Simulation summary

| crystal | space group | case | functional | remark | result | experiment |
|---|---|---|---|---|---|---|
| CaPbHf₂O₆ | Pmm2 | - | BLYP | - | formation energy per atom -3.13 eV atom⁻¹ | - |
| BiSbI₆ | P312 | two-dimensional crystal, 1 layer | PBE+D3(BJ) | - | average nearest-neighbor distance 3.044 Å; vertical height h between the lowest and highest atoms 3.610 Å; cell length a 7.474 Å | - |
| SnPtSe4 | P2/m | sheet, 1 layer | PBE+D3(BJ) | - | average nearest-neighbor distance 2.559 Å; vertical height h between the lowest and highest atoms 3.040 Å; cell length a 3.770 Å; unit-cell edge length b 6.514 Å | - |
| Al2O3 | Pnnm | (010) surface, 9.7 Å film | HSE06@PBE | - | VBM depth below vacuum 8.81 eV | - |
| chromium(III) fluoride | R-3c | (10-10)-oriented surface, 7.1 Å film | HSE06 hybrid DFT | - | net magnetization 0.75 Bohr magnetons per atom | - |
| KSb | P2₁/c | (010)-oriented surface, 17.7 Å film | PBE+D3 | - | calculated electronic band gap 0.00 eV | bulk KSb (P21/c): band gap = 0.9 eV |
| CaFCl | P3m1 | two-dimensional crystal, 1 layer | PBE+D3(BJ) | - | cleaving energy 0.30 J/m2 | - |
| wurtzite zinc sulfide | - | (10-10)-oriented surface, 10.0 Å film | DFT (PBE) | - | VBM depth below vacuum 6.00 eV | ZnS (phase not stated): ionisation energy = 7.6 eV |
| AlPb₅S₂Se₂Te₂ | Cm | far pair | DFT (PBE) | doubtful: it includes the strain energy of another functional's geometry | defect–defect interaction energy (negative if attractive) 0.202 eV | - |
| delta-gallium selenide | - | - | PET-OMAD-S+D3(BJ) (machine-learned potential) | - | V/N 22.9 Å³ per atom | volume = 24.41 Å³/atom (diffraction) |
| cubic strontium titanate | Pm-3m | - | r2SCAN meta-GGA | - | K0 189 GPa | bulk modulus = 174.1 GPa (adiabatic) |
| CuPt-ordered InGaP₂ | - | (11-20)-oriented surface, 6.0 Å film | r2SCAN meta-GGA | - | E_surf 0.80 J/m2 | - |